CsAg3Te2 in No. 12, (111) facet / r2SCAN+rVV10 / specific surface energy 0.37 J m-2
Sb(BF4)F4 in No. 63 / r2SCAN+rVV10 / G-modulus 9 GPa / Young's modulus of elasticity 22 GPa
Nb6Sn5 in Immm / r²SCAN / D_calc 8.63 g/cm³ / energy relative to competing phases -11 meV/atom / cohesive energy (E_coh) 5.14 eV per atom / density of states at the Fermi energy 0.49 per eV per atom; vs measured: density = 8.6 g/cm³
Mg2GaSbN4 in Pmn21, (230) surface / r2SCAN+rVV10 / specific surface energy 1.65 J m-2
Be2SnSiAs4 in No. 82, (121) facet / r2SCAN+rVV10 / specific surface energy 1.07 J m-2
NaSrBr3 in No. 148 / r²SCAN / D_calc 3.41 g/cm³ / energy relative to competing phases 27 meV/atom / cohesive energy (E_coh) 3.52 eV per atom
rubidium gadolinium bis(molybdate) (RbGdMo2O8) in No. 60, (010) facet / r²SCAN / IP 5.74 eV
MgZrN2 in No. 194 / r²SCAN / volume 11.3 Å³/atom
Cu3TaTe4 in P-43m / r2SCAN+rVV10 / D_calc 7.12 g/cm³ / cohesive energy (E_coh) 4.14 eV per atom
ZnBeO2 in I-42d / r2SCAN+U, scaled to measurement / Mn²⁺ luminescence energy from r2SCAN+U 2.18 eV
Ti4SiC2 in No. 63, (023) facet / r2SCAN+rVV10 / workfunction 3.82 eV
Ac3AlS6 in Cmc21, (110) surface / r2SCAN+rVV10 / specific surface energy 0.72 J m-2
HfNbC in No. 62 / r²SCAN / heat of formation -0.64 eV per atom
LiSnN in P63mc / the RPA on parting layers (on PBEsol's orbitals, with r2SCAN+rVV10's spacing and relaxation) / exfoliation energy in the random phase approximation 60.8 meV/Å^2
Ti2V4O9 in No. 165 / r²SCAN / volume 10.1 Å³/atom
BiScS2 in No. 11, (11-1) facet / r2SCAN+rVV10 / specific surface energy 0.57 J m-2
orthorhombic strontium plumbate / r²SCAN / D_calc 7.71 g/cm³ / energy relative to competing phases -23 meV/atom / cohesive energy (E_coh) 4.56 eV per atom; vs measured: density = 7.79 g/cm³ (orthorhombic distorted perovskite)
Pd2BiTe in P-6m2 / r2SCAN+rVV10 / heat of formation -0.36 eV per atom
rocksalt lanthanum arsenide / r2SCAN+rVV10 / volume 29.4 Å³/atom; vs measured: volume = 29.09 Å³/atom (diffraction)
Nb3B2 in No. 127, element: Nb / r2SCAN, harmonic / one-dimensional root-mean-square displacement of niobium at 298 K from r2SCAN 0.046 angstrom
zinc-blende GaP in F-43m, (110) surface / band alignment in G0W0 (on r2SCAN's bands) / G₀W₀ ionisation potential (IP) 6.16 eV / E_vac − E_CBM (G_0W_0) 3.75 eV / conduction-band margin for H₂ generation at pH 7 from one-shot GW 0.27 eV / OER overpotential χ(O₂) supplied by the G₀W₀ valence band edge at pH 7 0.90 eV / limiting overpotential available for splitting neutral water at the most stable facet from one-shot GW 0.27 eV; vs measured: ionisation energy = 5.95 eV ((110) face), electron affinity = 3.74 eV ((110) face, photoemission ionisation energy less the band gap)
BaPt2P3 in No. 14 / r²SCAN / volume 22.6 Å³/atom
BaNiGe in No. 62, B_i / r²SCAN / V(host + one B atom) − V(host) 13.2 Å3 / net spin moment change of the simulation cell after inserting one boron atom 0.00 μ_B
Mg3RhSn in No. 63 / r²SCAN / volume 19.5 Å³/atom